We ran PBE on fcc Fe (remark: not the ground state; doubtful) and found that its bulk elastic modulus is 185 GPa. In experiments on Fe (Fm-3m), the bulk modulus is 127 GPa (fcc, zero-pressure term of linear pressure fit, synchrotron X-ray diffraction).

When rock-salt GaAs (Fm-3m) is calculated with LDA, the bulk elastic modulus is 87 GPa. As measured, GaAs (F-43m) has a bulk modulus of 74.8 GPa.